Computed values

- spinel CdS4Sc2: r2SCAN meta-GGA modulus of elasticity in shear 27 GPa, Young's modulus E 72 GPa
- Ba5H30K6Li4Mg5 (space group P1): r2SCAN meta-GGA bulk modulus K 31 GPa
- O5SnZr2 (space group Iba2): HSE06 hybrid DFT ΔEf -3.0 eV/atom
- Ba4O6Zr (space group R-3c): HSE06 hybrid DFT computed energy band gap 4.6 eV
- Ge4IrPt3Ti4 (space group P-43m): r2SCAN meta-GGA mean atomic volume 18 Å3/atom
- As2CdK6Se (space group R-3m): a fit to the RPA's screening (on r2SCAN's bands) inverse screening radius 1.05 Å⁻¹
- As2BFe4 (space group I4/mcm): r2SCAN meta-GGA bulk modulus K 121 GPa
- AlGaSb2 (space group R3m): r2SCAN meta-GGA optical dielectric constant calculated with r2SCAN 12.50
- Tm2V2O7 (space group P-1): r2SCAN+U modulus of elasticity in shear 44 GPa, Young's modulus E 117 GPa
- C4In3Zr6 (space group P6_3/mmc), no spin: r2SCAN meta-GGA crystal density 7.02 g/cm3, atomization energy per atom 6.36 eV/atom, DOS at the Fermi level 0.198 per eV per atom
- KMgNaSe4Sn (space group I-4): r2SCAN+rVV10 bulk modulus K 26 GPa
- orthorhombic Ru2Si3: HSE06 hybrid DFT computed energy band gap 1.1 eV [experiment: band gap = 0.7 eV (orthorhombic, bulk sample, from intrinsic conduction, high-temperature resistivity)]
- BaMg2Sb2 (space group P-3m1): r2SCAN+rVV10 crystal density 4.44 g/cm3, signed distance to the hull of all other phases (positive above) -112 meV atom⁻¹, atomization energy per atom 3.24 eV/atom [experiment: density = 4.47 g/cm³ (Al2CaSi2 type, X-ray density)]
- C8Sc3V7 (space group R-3m): r2SCAN meta-GGA crystal density 5.08 g/cm3, signed distance to the hull of all other phases (positive above) 128 meV atom⁻¹, atomization energy per atom 6.41 eV/atom, DOS at the Fermi level 0.32 per eV per atom
- B1 CNb: r2SCAN meta-GGA crystal density 7.74 g/cm3, signed distance to the hull of all other phases (positive above) 7 meV atom⁻¹, atomization energy per atom 7.66 eV/atom, DOS at the Fermi level 0.35 per eV per atom [experiment: density = 7780 kg/m³ (298 K), cohesive energy = 8.16 eV per atom (NaCl type)]
- P3RbSi11 (space group P2/m): r2SCAN+rVV10 crystal density 2.44 g/cm3, signed distance to the hull of all other phases (positive above) 37 meV atom⁻¹, atomization energy per atom 4.45 eV/atom
- O9Si2Sr3Zr (space group P2_1/c): HSE06 hybrid DFT computed Eg (direct) 6.44 eV, computed band gap in the presence of spin-orbit coupling 6.31 eV
- Th2V2O9 (space group Cmce): r2SCAN+U modulus of elasticity in shear 30 GPa, Young's modulus E 83 GPa
- Ni8Pd (space group I4/mmm): r2SCAN meta-GGA mean atomic volume 11 Å3/atom
- As2NiTa (space group P6_3/mmc): r2SCAN meta-GGA bulk modulus K 163 GPa
- wurtz-stannite Ag2CdGeS4: HSE06 hybrid DFT computed Eg (direct) 1.79 eV, computed band gap in the presence of spin-orbit coupling 1.78 eV [experiment: Ag2CdGeS4 (Pna21): band gap = 2.32 eV (UV/vis/NIR diffuse reflectance)]
- CF2O4S (space group P4_2cm): r2SCAN+rVV10 modulus of elasticity in shear 6 GPa, Young's modulus E 16 GPa
- AgPbAuO2 (space group C2/c), (121) surface: r2SCAN meta-GGA E_surf 0.6 J/m2
- BSCl (space group P3m1), (01-11) surface: r2SCAN+rVV10 (remark: may be polar) E_surf 0.5 J/m2